crystal; symmetry; system; experimental value; theory; remark; highest-frequency Γ mode without LO–TO splitting [cm-1]
Cd₅Mg₂STe₆; R3m, no. 160; -; -; r2SCAN; without LO-TO splitting; 361
Sc₂Ba₂O₅; P4/mmm, no. 123; at 9 GPa; -; CHGNet 0.3.0 (machine-learned potential); without LO-TO splitting; 693
Ba2InAlO5; Imma; -; -; r2SCAN; without LO-TO splitting; 818
Tl2BaSn2Te4; C2/m; -; -; r2SCAN; without LO-TO splitting; 147
ordered CdSe₀.₂₅Te₀.₇₅; P4/mmm, no. 123; -; -; HSE06; without LO-TO splitting; 137
Hg₂Cd₄STe₅; P3m1, no. 156; -; -; r2SCAN; without LO-TO splitting; 261
Ga₂In₅P₅As₂; R3m, no. 160; at 1 GPa; -; HSE06; without LO-TO splitting; 377
Cu₂SiTe₃; Imm2, no. 44; -; -; r2SCAN; without LO-TO splitting; 349
Heusler HfPd2Sn; Fm-3m; -0.8% biaxial strain in the (001) plane; -; SevenNet-l3i5 (machine-learned potential); without LO-TO splitting; 148
ZnNiHf₄; Cmmm, no. 65; -; -; MACE-MPA-0 (machine-learned potential); without LO-TO splitting; 161
V2Cr3; I4/mmm; +1% biaxial strain in the (110) plane; -; r2SCAN; without LO-TO splitting; 337
β-Mg₂Si; -; under biaxial strain of +2% in the (111) plane; unstrained Mg2Si (Fm-3m): highest zone-centre phonon = 267 cm⁻¹ (at 300 K); PBEsol; without LO-TO splitting; 285
Zn₃HgCd₂Se₆; P3m1, no. 156; lattice parameters set to Cd₂HgZn₃S₆ values; -; PBEsol; without LO-TO splitting; 279
ZnO; P63mc; -; -; PBEsol; without LO-TO splitting; 542
CuYLaGe; Amm2, no. 38; -; -; PET-MAD-S 1.6 (machine-learned potential); without LO-TO splitting; 177
Au₃Mo; R3̄m, no. 166; lattice parameters set to MoPd₃ values; -; EAM (force field); without LO-TO splitting; 196
Ca₄AsSbO; I4mm, no. 107; -; -; PBEsol+D3; without LO-TO splitting; 407
Hg₂Zn₃CdS₅Se; Cm, no. 8; under biaxial strain of +3.6% in the (001) plane; -; HSE06; without LO-TO splitting; 303
VCu₂AuSe₄; P4̄2m, no. 111; -; -; PET-OMAD-S (machine-learned potential); without LO-TO splitting; 324
CoPdCu2N; P4/mmm; -4.5% biaxial strain in the (001) plane; -; PBEsol; without LO-TO splitting; 727
PtCsRbC₂; P3m1, no. 156; -; -; PBEsol; without LO-TO splitting; 1809
CdZn2As2; R-3m; -; -; rVV10; without LO-TO splitting; 184
ordered Rb₂S₀.₅Se₀.₅; P4/mmm, no. 123; under biaxial strain of +0.5% in the (001) plane; -; HSE06; without LO-TO splitting; 153
Hf2ZrN; Immm; -; -; r2SCAN; without LO-TO splitting; 553